Calculated properties

InCuZr [P63mc] by HSEsol => calculated bandgap 0.0 eV
MgCsRbCl4 [I4mm] by r²SCAN => volume per atom 30 Å3/atom
ZrHf2CN2 [I4mm] by PET-OMat-S (machine-learned potential) => ΔEf -1.6 eV per atom
Ni2CuMo [Pmm2] by GGA-PBEsol => ΔEf 0.1 eV per atom
Zr3MgN [Pmmm], -1.2% biaxial strain in the (100) plane by r²SCAN => a-axis length 3.348 angstrom, cell parameter along the b axis 4.373 angstrom, cell parameter along the c axis 6.412 angstrom, crystallographic density Dx 5.517 g/cm3, average distance from each atom to its closest neighbor 2.418 angstrom, shortest Zr–X distance (X in the first shell) 2.187 angstrom
Mo3WNb4 [P4/mmm] by GGA-PBEsol => intrinsic resistivity at 300 K 4 μΩ·cm
ScSr2O3Cl [P4/nmm], +3% uniaxial strain along [110] by HSE06+BSE => 589 nm refractive index with excitonic contributions included 2.020
cubic perovskite lanthanum ferrite by RPA@r²SCAN => ΔEf -2.6 eV per atom [lab value: LaFeO3 (Pnma): formation enthalpy = -1374 kJ/mol (298 K)]
In4GeSb2S [I-42m] by r²SCAN => calculated bandgap 0.0 eV
Ag2NaTlSe2 [P-3m1] by r²SCAN => ΔEf -0.5 eV per atom
Nb2SeS3 [P-3m1] by DFT-LDA (remark: doubtful: it includes the strain energy of another functional's geometry) => ΔEf -1.1 eV per atom
Sn3CSi [R3m] by HSEsol => DOS within ~0.2 eV of EF 0.169 states/eV per atom
VSnS4 [R3m] by r²SCAN+D3(BJ) => crystallographic density Dx 4.129 g/cm3, average distance from each atom to its closest neighbor 2.487 angstrom, a-axis length 3.407 angstrom, cell parameter along the c axis 35.76 angstrom, avg. NN distance at the V site (6 neighbors) 2.427 angstrom
Ga2InAsNSb [P1] by optB86b-vdW => calculated bandgap 0.0 eV
Au2LiNaF8 [C2/m], +3.6% biaxial strain in the (001) plane, other dimensions held by r²SCAN => softest optical mode frequency at q = 0 (negative if unstable) -88.93 1/cm
antifluorite dimagnesium carbide, +1.5% biaxial strain in the (110) plane by B3LYP => calculated bandgap 2.1 eV
Au5Pt [Cmmm] by r²SCAN => crystallographic density Dx 19.08 g/cm3, average distance from each atom to its closest neighbor 2.852 angstrom, a-axis length 4.172 angstrom, cell parameter along the b axis 12.05 angstrom, cell parameter along the c axis 4.085 angstrom, avg. NN distance at the Pt site (12 neighbors) 2.885 angstrom
MoTi2Zr [P4/mmm] by GGA-PBEsol => volume per atom 17 Å3/atom
MoW3S5Se3 [P3m1], +1.6% uniaxial strain along [11-20], other dimensions held by r²SCAN+D3(BJ) => softest optical mode frequency at q = 0 (negative if unstable) 15.87 1/cm
ScLaOTe2 [P4/nmm] by GGA-PBEsol => crystallographic density Dx 6.003 g/cm3, average distance from each atom to its closest neighbor 2.613 angstrom, a-axis length 4.122 angstrom, cell parameter along the c axis 14.82 angstrom, avg. NN distance at the Sc site (4 neighbors) 2.872 angstrom
Sr4S3Se [P4/mmm], at 0.5 GPa by r²SCAN => a-axis length 4.303 angstrom, cell parameter along the c axis 12.16 angstrom, crystallographic density Dx 3.877 g/cm3, average distance from each atom to its closest neighbor 3.011 angstrom, avg. NN distance at the Sr site (6 neighbors) 3.042 angstrom
In3BN2P2 [P-4m2] by HSE (remark: without LO-TO splitting) => highest Γ-point phonon frequency 665 1/cm
Al3Cu2Ta3 [P3m1] by EAM (force field) => elastic constant C11 53.97 GPa, elastic constant C12 122.5 GPa, elastic constant C13 36.10 GPa, elastic constant C33 130.4 GPa, elastic constant C44 -22.53 GPa
AlHfC2 [P4/mmm], -2.4% uniaxial strain along [001] by PET-MAD-S 1.6 (machine-learned potential) (remark: without LO-TO splitting) => highest Γ-point phonon frequency 788 1/cm